Simulation summary

| Crystal | Symmetry | Case | Method | Remark | Result | measured |
|---|---|---|---|---|---|---|
| CuSiO3 | Pmma | - | r2SCAN+rVV10 | not the ground state | net magnetic moment μ 0.20 μB per atom | - |
| Zr4SnPN2 | P-6m2 | - | AM05 | - | cell volume per atom 15.8 A^3/atom | - |
| Pt4AlGa3 | Im-3m | - | LDA | doubtful: it includes the strain energy of another functional's geometry | PtAl–PtGa mixing energy (Pm-3m endmembers as reference) 10.09 meV atom⁻¹ | - |
| BaMg2O3 | P-3m1 | - | SevenNet-l3i5 (machine-learned potential) | - | frequency of the lowest Γ-point optical mode (negative values denote imaginary frequencies) 95.11 cm⁻¹ | - |
| SrZn2O3 | Immm | - | GGA-PBEsol | - | calculated energy gap 1.25 eV | - |
| Cs2Pb2I3Cl2Br | Amm2 | - | BEEF-vdW | doubtful: the cell and its end members may not have kept one structure | Cs2Pb2Cl5Br–Cs2Pb2I5Br mixing energy (Amm2 endmembers as reference) 7.289 meV atom⁻¹ | - |
| Hf3Sb | Pm-3m | - | PET-OMat-S (machine-learned potential) | - | formation energy per atom -0.23 eV atom⁻¹ | - |
| TiSi2C3 | P3m1 | - | TM | doubtful | m_e* 0.85 m0 | - |
| ZnTe | P6422 | - | WC | - | cell volume per atom 25.0 A^3/atom | ZnTe (F-43m): volume 28.22 Å³/atom (diffraction) |
| Sc6Ni2PdZn3 | Cmmm | - | HSE | - | formation energy per atom -0.54 eV atom⁻¹ | - |
| Ti3Pt3Ge2Sn | I-4m2 | - | mBJ | - | direction-averaged hole mass m_h (harmonic mean) 0.707 m0 | - |
| YTiBr6 | R3 | - | rVV10 | - | cell volume per atom 30.9 A^3/atom | - |
| YAuNiGe2 | I-4m2 | - | r²SCAN | - | formation energy per atom -0.56 eV atom⁻¹ | - |
| CsSnSb | R3m | - | r²SCAN | - | formation energy per atom -0.43 eV atom⁻¹ | - |
| Hf2ZrS4Te2 | P3m1 | 4 GPa | rVV10 | - | density of states N(E) averaged over approximately E_F ± 0.2 eV 0.278 states/eV per atom | - |
| TiZrSnS6 | Cm | (001) in-plane biaxial strain of -0.8% | LDA | - | calculated energy gap 0.33 eV | - |
| SrMgSi | P42/mmc | - | PET-OMat-S (machine-learned potential) | - | cell volume per atom 30.0 A^3/atom | - |
| WPt3 | Pmmm | - | GGA-PBEsol | without LO-TO splitting | highest Γ-point phonon frequency 201 cm⁻¹ | - |
| Cd4S3Se | I4/mmm | -1% uniaxial strain along [100] | MACE-MPA-0 (machine-learned potential) | - | strain energy per atom 0.588 meV atom⁻¹; σ_uniaxial (tensile > 0) -0.878 GPa | - |
| In4N2PAs | I-4 | (001) in-plane biaxial strain of -1.5% | r2SCAN+rVV10 | - | cell volume per atom 20.2 A^3/atom | - |
| TaVMoCu | F-43m | - | LDA | - | formation energy per atom 0.13 eV atom⁻¹ | - |
| WC-type NbN | P-6m2 | +1.2% shear strain between [11-20] and [0001] | optB88-vdW | - | frequency of the lowest Γ-point optical mode (negative values denote imaginary frequencies) 488.9 cm⁻¹ | - |
| K2Li4LaAcAs4 | C2/m | - | PET-MAD-S 1.6 (machine-learned potential) | - | formation energy per atom -1.07 eV atom⁻¹ | - |
| Mn4ZnGa3Ge4 | Amm2 | - | GGA-PBEsol | - | cell volume per atom 14.4 A^3/atom | - |
| TaVMo2 | C2/m | - | HSE | - | cell volume per atom 15.5 A^3/atom | - |
| SrCaZn2Si2 | P-3m1 | - | GGA-PBEsol | doubtful | phonon contribution to the basal-plane electrical resistivity at 300 K 56.27 uOhm cm; phonon-limited resistivity along the c axis at 300 K 170.7 uOhm cm; e-ph coupling constant 0.216; electronic MFP λ_e (T = 300 K) 10.84 nm | - |
| SrCaO2 | P4/mmm | - | rigid-ion Morse (force field) | - | cell volume per atom 15.3 A^3/atom | - |
| Hf2ZnN | P63/mmc | 4.5 GPa | r2SCAN+SOC | - | density of states N(E) averaged over approximately E_F ± 0.2 eV 0.374 states/eV per atom | - |
| Cs2SrSn2Se2S2 | C2/m | - | PET-MAD-S 1.6 (machine-learned potential) | - | Hill shear modulus 10.75 GPa; Hill Young's modulus E_H 27.51 GPa; maximum phonon frequency at Γ (simulation cell) 271.8 cm⁻¹; VRH Poisson's ratio 0.280; v_L (polycrystal) 2.822 km s⁻¹; shear sound speed (polycrystalline) 1.559 km s⁻¹ | - |
| ScInAl2N4 | R3m | - | PET-OMat-S (machine-learned potential) | - | formation energy per atom -0.93 eV atom⁻¹ | - |
| TaTiMoRh | P4mm | - | optB88-vdW | - | formation energy per atom -0.46 eV atom⁻¹ | - |
| tetragonal PbTiO3 | - | under uniaxial strain of -3.6% in the [100] direction | DSH | - | calculated energy gap 3.73 eV | - |